Computed values

With GLLB-SC, we obtain for Ba₂ZrTiO₆ (P4/mmm, #123) (+2% equibiaxial strain in (110)) (remark: doubtful) a hole effective mass (harmonic mean over directions) of 1.746 m_e.
With r2SCAN, we obtain for InAgZr2O6 (I-42m) (on the lattice of InAgTi2O6) a hole effective mass (harmonic mean over directions) of 2.284 m_e.
Calculations on LiTlCl3 (Fm-3m) with PBEsol yield a V/N of 32.3 Å^3/atom.
Calculations on dolomite-type BaB₂TiO₆ with WC yield a formation energy from the elements of -2.94 eV per atom.
Calculations on Mo3TlTe3 (P63/m) (-0.5% biaxial strain in the (10-10) plane) with PBEsol yield a strain energy of 0.565 meV/atom and a mean in-plane stress σ∥ (positive = tensile) of -0.654 GPa.
With PET-OMAD-S (machine-learned potential), we obtain for SbNbTe₄ (Cmmm, #65) (remark: without LO-TO splitting) an ω_max(Γ) of 188 1/cm.
Calculations on orthorhombic SiS₂ with PBE+D3(BJ) yield a distance from Si to its farthest first-shell neighbor of 2.142 Å.
Calculations on Fe₂MnNi (P2/m, #10) with PBEsol (remark: doubtful) yield an average distance from the Mn site to its 12 nearest neighbors of 2.449 Å.
Calculations on Ge₂BiGa₃S₈ (C222, #21) with PBE yield a V/N of 20.7 Å^3/atom.
Calculations on layered perovskite Sr₂RuO₄ (-0.8% equibiaxial strain in (001)) with PBE yield a magnetization M of 0.04 Bohr magnetons per atom.
With r2SCAN, we obtain for Au2Pb (Fd-3m) (-1% biaxial strain in the (001) plane) a lowest optical phonon frequency at Γ (imaginary shown as negative) of -26.72 1/cm.
Calculations on In₁₀GaPb (C2, #5) with PBE yield an average distance from the Pb site to its 12 nearest neighbors of 3.441 Å.
Calculations on AlVAs₂I₂ (Amm2, #38) with PBE+D3(BJ) yield a lattice parameter a of 12.19 Å, a b-axis lattice constant of 3.837 Å, a cell length c of 6.441 Å, a density ρ of 5.309 g cm⁻³, an average nearest-neighbor distance of 2.675 Å and a shortest bond length from Al to its first coordination sphere of 2.547 Å.
With PBE+D3(BJ), we obtain for Ga₂Al₄As₃Sb₃ (Cm, #8) (-0.75% equibiaxial strain in (100)) (remark: doubtful) a hole effective mass (harmonic mean over directions) of 0.147 m_e.
Calculations on a 2D sheet of SnZrF₆ (in-plane strain: +0.5%, biaxial) with PBE yield a calculated direct gap Eg,dir of 4.920 eV.
With PBE, we obtain for RuRh₃Co₂ (C2/m, #12) an electronic density of states near the Fermi level (within about 0.2 eV) of 1.431 states/eV per atom, a spin polarisation in the vicinity of the Fermi level of 0.37 % and a max. atomic spin moment ms of 1.265 μB.
Calculations on TiTaSi₄ (F222, #22) (at 12 GPa) with RPBE yield an electronic density of states near the Fermi level (within about 0.2 eV) of 0.245 states/eV per atom.
Calculations on W₂MoO₉ (Cmmm, #65) with PW91 yield a calculated band gap Eg of 0.18 eV.
With r2SCAN+rVV10, we obtain for a 2D sheet of MoWS₂Te₂ (remark: doubtful) an IP of 5.95 eV.
With MS2, we obtain for AlCoPtNi (Pmmm, #47) a magnetization M of 0.50 Bohr magnetons per atom.
With PBE+D3(BJ), we obtain for SnBeS₂ (Cm, #8) a lowest optical phonon frequency at Γ (imaginary shown as negative) of 108.7 1/cm, a mean electronic dielectric constant ε∞ of 8.578 and a static refractive index n(0) averaged over directions of 2.929.
Calculations on LiMg (P4/mmm) (on the lattice of LiBi) with PBEsol yield an elastic stiffness constant C44 of 23.91 GPa.
With PBE, we obtain for HfPd₅ (F4̄3m, #216) (at 10 GPa) a lattice parameter a of 7.212 Å, a density ρ of 12.58 g cm⁻³ and an average nearest-neighbor distance of 2.693 Å.
Calculations on a 2D sheet of TiS₂ with HSE06 yield a conduction band minimum below the vacuum level of 5.45 eV.
Calculations on BaAg₂ZrTe₄ (Cmm2, #35) (+1% uniaxial strain parallel to [100]) with SevenNet-l3i5 (machine-learned potential) yield a strain energy of 0.173 meV/atom and a stress along the uniaxial loading direction (positive for tension) of 0.163 GPa.
Calculations on GeSiO₄ (Cmmm, #65) (-2% equibiaxial strain in (100)) with PBEsol (remark: without LO-TO splitting) yield an ω_max(Γ) of 920 1/cm.
Experimentally, LiNbO3 (rhombohedral, R3c) has a formation enthalpy of -1342 kJ/mol (powder, 298 K, oxide melt solution calorimetry with thermochemical cycle). Calculations on ilmenite LiNbO₃ with PBEsol yield a formation energy from the elements of -2.63 eV per atom.
When CdSe (F-43m) is measured, the density is 5.66 g/cm³ (zinc blende) and a = 6.052 Å (cubic). Calculations on zinc-blende CdSe (F-43m) with PBEsol yield a density ρ of 5.626 g cm⁻³, an average nearest-neighbor distance of 2.637 Å, a lattice parameter a of 6.091 Å and an average distance from the Se site to its 4 nearest neighbors of 2.637 Å.
Calculations on Fe₂Co₃Ga (P4/mmm, #123) (-3% equibiaxial strain in (100)) with PBEsol yield a magnetization M of 1.57 Bohr magnetons per atom.
Calculations on Ni₂GeSi (Pmn2₁, #31) with r2SCAN yield an electronic density of states near the Fermi level (within about 0.2 eV) of 0.293 states/eV per atom.
Calculations on B₂NP (R3m, #160) with PBEsol (remark: doubtful: it includes the strain energy of another functional's geometry) yield a formation energy from the elements of -0.46 eV per atom.
With PET-OMat-S (machine-learned potential), we obtain for GeSi₃C₄ (P3m1, #156) a V/N of 10.9 Å^3/atom.